First-principles data

compound, symmetry, case, theory, remark, result, experiment
Hf3ZrBi2As2, P3m1, -, WC, -, density of states within about 0.2 eV of the Fermi level 0.259 states/eV per atom, -
monoclinic TaTi3P4, "C2, no. 5", -, DFT-LDA, -, density of states within about 0.2 eV of the Fermi level 0.961 states/eV per atom, -
orthorhombic ordered Ta0.6Nb0.4C, "Immm, no. 71", +0.75% biaxial strain in the (010) plane, HSE, -, density of states within about 0.2 eV of the Fermi level 0.285 states/eV per atom, -
tetragonal TiCo2Sn, "P4/mmm, no. 123", -, DFT-LDA, -, density of states within about 0.2 eV of the Fermi level 0.944 states/eV per atom; mean Fermi velocity 1.875 10⁵ m/s; spin polarisation near the Fermi level -21.65 %; largest spin moment on one atom 0.630 μB, "TiCo2Sn (Fm-3m): ordered moment = 1.03 μB (for Co, Moment per Co)"
rhombohedral Cr2Ni2C, "R-3m, no. 166", -, GGA-PBEsol, -, density of states within about 0.2 eV of the Fermi level 1.335 states/eV per atom, -
tetragonal Ni5GaAs, "P4/mmm, no. 123", -, r²SCAN, -, density of states within about 0.2 eV of the Fermi level 0.205 states/eV per atom, -
monoclinic RbRuS2, "C2/c, no. 15", -, GGA-PBEsol, "doubtful: the average over energy may be far from the value at the Fermi level itself, and can even change the other way", density of states within about 0.2 eV of the Fermi level 0.672 states/eV per atom, -
Ni2PdCuIn2, P-6m2, -, DFT-LDA, -, density of states within about 0.2 eV of the Fermi level 0.463 states/eV per atom, -
tetragonal CoCu8, "I4/mmm, no. 139", -, HSE, -, density of states within about 0.2 eV of the Fermi level 0.250 states/eV per atom; spin polarisation near the Fermi level -6.69 %; largest spin moment on one atom 1.958 μB, -
Co4Ga3Pb, R-3m, -, HSE, -, density of states within about 0.2 eV of the Fermi level 0.330 states/eV per atom, -
α-NiS, P63/mmc, -, DFT-LDA, -, density of states within about 0.2 eV of the Fermi level 0.645 states/eV per atom, -
tetragonal RuCu3Al5, "I-4m2, no. 119", "+2.4% uniaxial strain along [100], other dimensions held", r²SCAN, -, "density of states within about 0.2 eV of the Fermi level 0.461 states/eV per atom; energy relative to the unstrained cell 4.927 meV/atom; uniaxial stress, positive in tension 4.368 GPa", -
orthorhombic La4Au3Li, "Pmm2, no. 25", -, DFT-LDA, -, density of states within about 0.2 eV of the Fermi level 0.984 states/eV per atom, -
tetragonal RbGeO, "I4/mmm, no. 139", -, revTPSS, -, density of states within about 0.2 eV of the Fermi level 0.179 states/eV per atom, -
trigonal Ag3Ga2, "P-3m1, no. 164", -, r²SCAN, -, density of states within about 0.2 eV of the Fermi level 0.264 states/eV per atom, -
L21 MnRu2Sb, -, -, HSE, -, density of states within about 0.2 eV of the Fermi level 0.321 states/eV per atom; spin polarisation near the Fermi level 63.89 %; largest spin moment on one atom 4.154 μB, "ordered moment = 4.4 μB (for Mn, neutron diffraction)"
L10 TiRh, -, -, SCAN, -, density of states within about 0.2 eV of the Fermi level 1.146 states/eV per atom; mean Fermi velocity 3.788 10⁵ m/s, -
tetragonal ordered Ag2Te0.5S2.5, "I4/m, no. 87", at 2.5 GPa, GGA-PBEsol, -, density of states within about 0.2 eV of the Fermi level 0.453 states/eV per atom, -
tetragonal CrFe2Ru, "I4/mmm, no. 139", -, TASK, doubtful, density of states within about 0.2 eV of the Fermi level 0.993 states/eV per atom; mean Fermi velocity 3.194 10⁵ m/s; spin polarisation near the Fermi level -20.23 %; largest spin moment on one atom 3.245 μB, -
tetragonal Ir8Ag, "I4/mmm, no. 139", -, rSCAN, -, density of states within about 0.2 eV of the Fermi level 1.083 states/eV per atom, -
cubic Hf3Cu, "Pm-3m, no. 221", -, r²SCAN, doubtful, density of states within about 0.2 eV of the Fermi level 1.359 states/eV per atom; mean Fermi velocity 2.307 10⁵ m/s, -
monoclinic Mg2Fe2Ge2N, "C2/m, no. 12", "+1.5% biaxial strain in the (010) plane, other dimensions held", GGA-PBEsol, -, density of states within about 0.2 eV of the Fermi level 0.501 states/eV per atom, -
rhombohedral Ni2Cu2Zn, "R-3m, no. 166", -, GGA-PBEsol, -, density of states within about 0.2 eV of the Fermi level 0.927 states/eV per atom; spin polarisation near the Fermi level -53.40 %; shear modulus (Hill average) 64.73 GPa; Young's modulus (Hill average) 172.7 GPa; elastic constant C11 291.6 GPa; elastic constant C12 126.9 GPa, -
hexagonal Mo2In2C, "P6_3/mmc, no. 194", +1% biaxial strain in the (0001) plane, DFT-LDA, -, density of states within about 0.2 eV of the Fermi level 0.558 states/eV per atom, -